Simulation summary

We ran HSE06@PBE on lead zirconate [Pnma] and found that its calculated bandgap energy is 3.80 eV.
We ran HSEsol on sulvanite copper niobium sulfide [P-43m] and found that its calculated bandgap energy is 2.68 eV.
We ran HSE06@PBE on Al3B5N8 [Pmm2] (at 1 GPa) and found that its calculated bandgap energy is 4.20 eV.
We ran B3LYP on zinc-blende CdTe [F-43m] (+2% biaxial strain in the (111) plane) and found that its calculated bandgap energy is 1.47 eV. In experiments on unstrained CdTe (F-43m), the band gap is 1.45 eV (298 K).
We ran HSE06@PBE on W<sub>2</sub>MoO<sub>9</sub> [Cmmm] (+2% uniaxial strain along [010], other dimensions held) and found that its calculated bandgap energy is 1.83 eV.
When MoVC<sub>2</sub> [R-3m] is calculated with SCAN, the calculated bandgap energy is 0.00 eV.
We ran GLLB-SC on ZrSi<sub>3</sub>O<sub>8</sub> [Fmm2] (+3% biaxial strain in the (100) plane, other dimensions held) and found that its calculated bandgap energy is 8.33 eV.
When α-sodium hydroxide (-1% uniaxial strain along [100]) is calculated with WC, the calculated bandgap energy is 2.76 eV.
We ran B3LYP on BiSbSTe<sub>2</sub> [Pm] (+2.25% biaxial strain in the (001) plane, other dimensions held) and found that its calculated bandgap energy is 0.99 eV.
When InAl<sub>2</sub>Sb<sub>3</sub> [P3m1] is calculated with DFT-PBEsol, the calculated bandgap energy is 0.65 eV.
When Zn2AsBr [P3m1] is calculated with HSE03 (remark: doubtful: the step to a band edge, which was taken from another method's bands, may not hold here), the calculated bandgap energy is 0.00 eV.
When rock-salt lead telluride [Fm-3m] is calculated with PBEsol0, the calculated bandgap energy is 1.36 eV. Experiment gives it a band gap of 0.29 eV (NaCl type, at L).
We ran GW (G₀W₀@PBE) on ordered Ge<sub>0.5</sub>Sn<sub>0.5</sub>O [P4mm] (on the lattice of CdSnO2) and found that its calculated bandgap energy is 1.97 eV.
When Na2CuP [Cmcm] is calculated with LAK, the calculated bandgap energy is 1.02 eV.
We ran revTPSS on LaBiFe<sub>2</sub>O<sub>6</sub> [R3] (spins ferromagnetic) and found that its calculated bandgap energy is 0.00 eV. As measured, LaBiFe2O6 (orthorhombic perovskite, Pnma) has a band gap of 2.17 eV (ceramic, UV-Vis-NIR diffuse reflectance).
We ran HSE06@PBE on vacancy-ordered double perovskite Cs2SnCl6 [Fm-3m] (-0.75% biaxial strain in the (001) plane) and found that its calculated bandgap energy is 3.99 eV. Experiment gives unstrained Cs2SnCl6 (cubic vacancy-ordered perovskite, Fm-3m) an optical gap of 4.4 eV (powder, optical absorption).
When GaBBi<sub>2</sub> [P3m1] (-0.8% biaxial strain in the (0001) plane) is calculated with r2SCAN+rVV10, the calculated bandgap energy is 0.00 eV.
When ScBa<sub>2</sub>NbO<sub>6</sub> [P4/mmm] (-0.8% biaxial strain in the (001) plane) is calculated with DFT (LDA), the calculated bandgap energy is 0.41 eV.
We ran DFT-r2SCAN on Mo3Ni [Pm-3m] (on the lattice of Fe3Ni) and found that its calculated bandgap energy is 0.00 eV.
When WVSb<sub>2</sub> [P-6m2] is calculated with DFT-PBEsol, the calculated bandgap energy is 0.00 eV.
When calcium digermanide [I4/mmm] is calculated with revTPSS, the calculated bandgap energy is 0.00 eV.
We ran HSEsol on MnGeN2 [P3m1] (remark: not the ground state) and found that its calculated bandgap energy is 0.00 eV. Measurements on MnGeN2 (Pna21) find a band gap of 2.5 eV (powder, diffuse reflectance).
When orthorhombic silicon diphosphide [Pbam] is calculated with r2SCAN+D4, the calculated bandgap energy is 1.35 eV. When SiP2 (Pbam) is measured, the optical gap is 1.89 eV (300 K, optical absorption).
We ran HSE06@PBE on CsAuSe [Cmcm] (+3.6% uniaxial strain along [100], other dimensions held) and found that its calculated bandgap energy is 2.58 eV.